First-principles data

magnesium antimonate (P42/mnm), biaxial ε∥ = +1.5%, (001) plane; PBE; volume per atom: 12 Å³ per atom; vs measured: unstrained MgSb2O6 (P42/mnm): volume = 10.97 Å³/atom (diffraction)
Sr2SnTiO6 (P4/mmm); MACE-MPA-0 (machine-learned potential); volume per atom: 13 Å³ per atom
CuInW2O8 (C2/c), biaxially strained by +1% in the (001) plane, cell otherwise fixed; PBEsol; mean NN distance: 1.902 angstrom; shortest Cu–X distance (X in the first shell): 2.048 angstrom; d_max from Cu to its first coordination shell: 2.407 angstrom
HfSnS3Se (P3m1); PBE+D3(BJ); volume per atom: 23 Å³ per atom
MgS2 (P63/mmc); r2SCAN; heat of formation: -1.0 eV/atom
MoW3 (Fm-3m), on the lattice of Nb3Mo; PBE; mean NN distance: 2.826 angstrom; avg. NN distance at the W site (8 neighbors): 2.826 angstrom
SnCdSSe, atomically thin sheet, cell parameters taken from SnGeSSe; LDA; electron work function: 4.1 eV
yttrium orthoaluminate (R32); PBEsol; lowest optical-branch frequency at the BZ center (negative for an imaginary mode): 124.7 cm⁻¹; direction-averaged optical dielectric constant: 3.967; long-wavelength index of refraction (isotropic average): 1.992; ne − no: -0.081; vs measured: YAlO3 (Pnma): size of the birefringence = 0.017 (single crystal, at 589 nm); YAlO3 (orthorhombic distorted perovskite (Pbnm), Pnma): electronic permittivity = 3.625 (single crystal, along b, 300 K, spectroscopic ellipsometry); YAlO3 (perovskite): refractive index = 1.94 (emission peak 347 nm)
TiMo3 (Cmmm); SevenNet-l3i5 (machine-learned potential); G_Hill: 41.26 GPa; E_Hill: 116.5 GPa; VRH Poisson's ratio: 0.411; polycrystalline longitudinal sound velocity: 5.605 km/s; aggregate shear-wave velocity VS: 2.177 km/s; ΘD (elastic): 291.6 K
GaAlNAs (P-6m2); PBE; heat of formation: 0.2 eV/atom
FePtCoNi (Pmmm); PBE; mean magnitude of the group velocity on the Fermi surface: 3.578 10⁵ m/s; spin polarization near the Fermi level: -49.60 %; highest spin magnetic moment among all atomic sites: 2.917 μ_B
Cu2O (Pn-3m), +0.75% uniaxial strain along [001]; MACE-MPA-0+D3(BJ) (machine-learned potential) (remark: without LO-TO splitting); highest phonon wavenumber at q = 0 (without LO–TO splitting): 634 cm⁻¹; vs measured: unstrained Cu2O (cuprite, Pn-3m): highest zone-centre phonon = 605 cm⁻¹ (single crystal, infrared reflectance with Kramers-Kronig transformation)